First-principles data

## BiRa3BO3 [R3m]
r2SCAN+rVV10 results
net spin moment: 0.00 μ_B/atom

## Al6Ru [Cmcm]
DFT (r2SCAN) results
ρ: 4.02 g/cm3
formation energy with respect to competing phases: 0 meV per atom
energy of cohesion: 4.32 eV/atom
electronic density of states at the Fermi level N(EF): 0.26 per eV per atom

## Al3BC3 [P6_3/mmc]
DFT (r2SCAN) results
flatness of the crystal's equilibrium form: 1
sphericity of the equilibrium crystal shape: 0.87

## MgTiF6 [R-3]
DFT (r2SCAN) results
theoretical band gap Eg: 5.35 eV

## delta-YH2 [Fm-3m]
DFT (r2SCAN) results
V/N: 11.7 Å³/atom
measured: volume 11.71 Å³/atom (diffraction)

## Pd3Te2 (110) surface [Cmcm], another cut
DFT (r2SCAN) results
specific surface energy: 0.55 J m⁻²

## Ba16Mn16O41 [C2/m]
r2SCAN+U results
formation energy: -2.52 eV/atom

## Mo5N6 (11-22) surface [P6_3/mcm]
DFT (r2SCAN) results
work function Φ: 4.37 eV

## W2AlLiO8 [C2/c]
DFT (r2SCAN) results
ρ: 7.09 g/cm3
energy of cohesion: 6.22 eV/atom

## AuOF [R-3]
r2SCAN+D4 results
theoretical band gap Eg: 1.73 eV

## MgSm2BaO5 [P4/mbm]
DFT (r2SCAN) results
remark: 4f levels left out
theoretical smallest valence-to-conduction band separation at the same k-point: 2.96 eV

## AuI [P42/ncm]
r2SCAN+rVV10 results
ρ: 8.43 g/cm3
formation energy with respect to competing phases: 4 meV per atom
energy of cohesion: 2.66 eV/atom
measured: density 8.25 g/cm³ (293 K, pycnometry), cohesive energy 117.4 kcal/mol (298 K)